Calculated properties

Within HSE06 hybrid DFT, Ag3NSeO3 [R3c] is found to have a theoretical band gap of 1.86 eV. As measured, InSb (cubic, F-43m) has a band gap of 0.18 eV (300 K). Within r2SCAN meta-GGA, InSb [P42/mnm, #136] is found to have a theoretical band gap of 0.08 eV. Within r2SCAN meta-GGA, VF3 [Im-3, #204] is found to have a theoretical band gap of 0.07 eV. Within evGW0, Be2B2O5 [Pna21] is found to have a theoretical band gap of 11.74 eV. Within HSE06 hybrid DFT, Ba(OH)2·2H2O [Pm, #6] is found to have a theoretical band gap of 6.40 eV. Within DFT (PBE), Hf5V2O13 [C2/m] is found to have a theoretical band gap of 0.27 eV. Within DFT (PBE), Tl2HgSnTe4 [I-42m] is found to have a theoretical band gap of 0.19 eV. Within HSE06 hybrid DFT, KOsO3 [Pm-3m] is found to have a theoretical band gap of 1.73 eV. LaMnAsSe [Pmmn, #59] was studied in HSE06 hybrid DFT, where its theoretical band gap equals 0.74 eV. Sm3Hg5 [Cmcm, #63] was studied in DFT (PBEsol) (remark: 4f levels left out), where its theoretical band gap equals 0.00 eV. Lu2Ru2O7 [Fd-3m] was studied in HSE06 hybrid DFT, where its theoretical band gap equals 1.56 eV. MnGaF5 [C2/c, #15] was studied in r2SCAN+U, where its theoretical band gap equals 3.76 eV. YBiTe3 [R3m, #160] was studied in rev-vdW-DF2, where its theoretical band gap equals 0.93 eV. Within r2SCAN meta-GGA, Li2NiH6 [P42/mnm, #136] (no spin) is found to have a theoretical band gap of 2.59 eV. Within HSEsol, BaCd2Sb2 [I4/mmm] is found to have a theoretical band gap of 0.00 eV. Within r2SCAN meta-GGA, Cs3Pb4O6 [R3, #146] is found to have a theoretical band gap of 0.00 eV. In experiments on Mn2P (P-62m), the band gap is 0 eV (a metal, no gap). Mn2P [P4/nmm, #129] was studied in r2SCAN meta-GGA, where its theoretical band gap equals 0.00 eV. Within DFT (PBE), SmSI [Pca21, #29] (remark: 4f levels left out) is found to have a theoretical band gap of 1.94 eV. Within r2SCAN+U, Sr2MnReO6 [P21/c, #14] is found to have a theoretical band gap of 0.00 eV. Within HSE06 hybrid DFT, RbNaAl2H4 [P21/m, #11] is found to have a theoretical band gap of 1.43 eV. Within r2SCAN meta-GGA, Au3Al4 [I4/mmm, #139] is found to have a theoretical band gap of 0.00 eV. When BiCdO2Br (alloy, I4/mmm) is measured, the band gap is 2.76 eV (nanostructure, diffuse reflectance). Within r2SCAN+rVV10, BiCdO2Br [I4mm, #107] is found to have a theoretical band gap of 1.78 eV. Within r2SCANh, Mg3Cd2S5 [C2, #5] is found to have a theoretical band gap of 3.54 eV. Within r2SCAN meta-GGA, KCu3Te2 [P63/mmc, #194] is found to have a theoretical band gap of 1.14 eV. Co4InSe4 [Cmmm] was studied in r2SCAN meta-GGA, where its theoretical band gap equals 0.00 eV. When Ca3SiO (Pnma) is measured, the band gap is 0.87 eV (powder, diffuse reflectance). Ca3SiO [Pm-3m] was studied in DFT (PBE), where its theoretical band gap equals 0.00 eV. Experiment gives KF (rock salt, Fm-3m) a band gap of 10.8 eV (mostly low-temperature values). Within DD-r2SCANH, KF [Pm-3m, #221] is found to have a theoretical band gap of 12.59 eV. As measured, Bi2S3 (orthorhombic, Pnma) has a band gap of 1.25 eV. Bi2S3 [P21/m, #11] was studied in r2SCAN meta-GGA, where its theoretical band gap equals 1.19 eV. AgCo2SeCl3 [R-3m] was studied in r2SCAN meta-GGA, where its theoretical band gap equals 0.24 eV. Within DD-r2SCANH with spin-orbit coupling, LaAuO3 [Pbcm, #57] is found to have a theoretical band gap of 3.88 eV. BaBeP2O7 [C2] was studied in DD-RSH-CAM with spin-orbit coupling, where its theoretical band gap equals 10.14 eV. Cs2LiLuF6 [P-3m1, #164] was studied in HSE06 hybrid DFT, where its theoretical band gap equals 8.40 eV.